Simulation summary

| Formula | Space group | Case | Theory | Remark | Ionization energy [eV] | experiment |
|---|---|---|---|---|---|---|
| Sb2SSeTe | Pm | sheet, 3 layers | PBE+D3(BJ) | doubtful | 4.47 | - |
| Al2AsInN2 | No. 156 | (11-20)-oriented surface, 3.5 Å thin film | PBEsol | - | 5.59 | - |
| B1 aluminum nitride | - | (001)-oriented surface, 6.1 Å thin film | PBE | - | 4.85 | AlN (P63mc): ionisation energy 9.5 eV (air-exposed epitaxial film, unchanged after sputter and anneal, synchrotron ARUPS) |
| 2H-tungsten telluride | No. 194 | nanosheet, 3 monolayers | HSE06 | - | 4.95 | - |
| 1T-SSeSn | - | nanosheet, 3 monolayers | PBE0@PBE | doubtful | 7.26 | - |
| scandium mononitride | - | (001) thin film, thickness ~11 Å, Al replacing the outermost Sc atoms | PBEsol | - | 5.37 | - |
| 2H-germanium | - | (11-20)-oriented surface, hydrogen-terminated film, 12.2 Å thick | SCAN | - | 4.52 | - |
| orthorhombic perovskite strontium stannate | No. 62 | (001)-oriented surface, 5.8 Å thin film | PBE | - | 5.22 | SrSnO3 (Pnma): ionisation energy 8.024 eV (film, 11 nm, in situ UPS) |
| cubic diamond (carbon) | - | (110)-oriented surface, hydrogen-terminated film, 13.8 Å thick | PBEsol | - | 2.99 | - |
| Pb4SSe2Te | No. 99 | (110)-oriented surface, 9.2 Å thin film | HSE06 | - | 4.60 | - |
| cubic lithium sulphide | - | (111)-oriented surface, 13.1 Å thin film | PBEsol | - | 4.59 | - |
| AgBr2Cl3LiNa3 | No. 44 | (100)-oriented surface, 7.9 Å thin film | PBEsol | - | 5.53 | - |
| InGaAlAs3 | P3m1 | (11-20) surface, 8.2 Å film | HSEsol | - | 5.57 | - |
| AsB2Sb | No. 160 | (11-20)-oriented surface, 7.1 Å thin film | LDA | - | 5.21 | - |
| orthorhombic germanium monosulfide | No. 62 | nanosheet, 2 monolayers | rev-vdW-DF2 | - | 5.12 | GeS (orthorhombic layered, Pnma): ionisation energy 5.74 eV (XPS) |
| ordered Mg0.5Zn0.5O | No. 156 | (11-20)-oriented surface, 6.6 Å thin film | WC | - | 5.62 | - |
| MoSTe | - | nanosheet | PBE0@PBE | doubtful | 6.41 | - |
| GST124 | No. 160 | nanosheet, 1-layer-thick film | r2SCAN+rVV10 | doubtful | 5.29 | - |
| CsCu2O4Rb | No. 38 | (010)-oriented surface, 12.7 Å thin film | PBEsol | - | 3.63 | - |
| Pb6S5Se | No. 12 | (100)-oriented surface, 12.8 Å thin film | LAK | - | 4.70 | - |
| In6S2Se3Te | - | nanosheet | HSE06@PBE | doubtful | 6.33 | - |
| theta-Al2O3 | C2/m | (100) surface, 17.0 Å film | LDA | - | 7.08 | - |
| BiCaFS2 | - | nanosheet | HSE06@PBE | - | 5.40 | - |
| MoSeTe | P-3m1 | sheet, 1 layer | LDA | doubtful | 5.74 | - |